crystal  symmetry  system  functional  remark  result  measured
Bi2 O6 Sr1  P-31m, no. 162  -  DFT-HSE06  -  theoretical min. direct gap 3.02 eV  -
ThOS  P4/nmm  on the r2SCAN structure  LC-ωPBE  -  theoretical min. direct gap 6.77 eV  band gap 2.22 eV (single crystal, single-crystal optical absorption)
iron pyrite (FeS2)  -  -  BEEF-vdW  -  m_spin(Fe) 0.00 μB  -
A15 V3Ir  Pm-3n, no. 223  -  r2SCAN-L  -  a 4.773 Å  a = 4.785 Å (Cr3Si type)
Ba1 Cu1 O5 Sm2  Pnma, no. 62  -  HSEsol  in its own antiferromagnetic order; 4f moments left out  magnetic moment 0.00 Bohr magnetons per atom  -
Tl2O3 (thallium sesquioxide)  Ia-3, no. 206  -  RPBE  -  E_form -0.49 eV atom⁻¹  formation enthalpy -390.6 kJ/mol (298 K)
wurtzite-stannite CZSiS  -  single point on the r2SCAN geometry  HSE06 with spin-orbit coupling  -  theoretical min. direct gap 2.67 eV  smallest direct gap 3.39 eV (wurtz-stannite, single crystal, E perpendicular to c, extrapolated to 0 K, piezoreflectance)
A15 trichromium silicide  -  -  vdW-DF3-opt2  -  elastic stiffness c33 497 GPa; elastic stiffness c44 144 GPa; elastic stiffness c66 144 GPa  C44 129 GPa
Mn1 Pd2 Sn1  Fm-3m, no. 225  -  r2SCANh  -  a 6.397 Å  a = 6.38 Å (L21, 298 K)
brucite Mg(OH)2  P-3m1  -  DFT-PBE  -  highest zone-center phonon frequency with LO-TO splitting 3747 cm⁻¹  -
alpha-germanium(II) selenide  Pnma, no. 62  -  DFT-PBE  -  a 11.157 Å; unit cell dimension b 3.876 Å; lattice constant c 4.555 Å  a = 10.818, b = 3.833, c = 4.388 Å (powder XRD, on the paper's own axes)
CsCl-type HfRu  -  -  r2SCAN+D3  -  magnetic moment 0.00 Bohr magnetons per atom  -
DyVO4  I41/amd  -  r2SCAN+D3  -  V/N 13.1 Å^3/atom  volume 13.42 Å³/atom (diffraction)
rock-salt LiCl  Fm-3m  -  r2SCAN+rVV10  -  V/N 16.4 Å^3/atom  volume 17.00 Å³/atom (diffraction)
hcp elemental terbium  P63/mmc, no. 194  -  BEEF-vdW  -  isotropic modulus of rigidity 23.8 GPa; orientation-averaged Young's modulus 59.9 GPa; isotropic Poisson's ratio 0.256; elastic stiffness c11 69.9 GPa; elastic stiffness c12 22.4 GPa; elastic stiffness c13 25.2 GPa  shear modulus 22.1 GPa (hcp), Young's modulus 57.5 GPa (hcp), Poisson's ratio 0.261 (α, 298 K), C11 69.2 GPa (hexagonal, single crystal, 298 K), C12 24.65 GPa (295 K, measured values compiled by Hearmon), C13 21.8 GPa (single crystal)
rock-salt ytterbium(II) telluride  -  -  r2SCAN+D4  the same as without the splitting, since it is a metal in r²SCAN+D4  highest zone-center phonon frequency with LO-TO splitting 120 cm⁻¹  zone-centre LO phonon 145 cm⁻¹ (IR)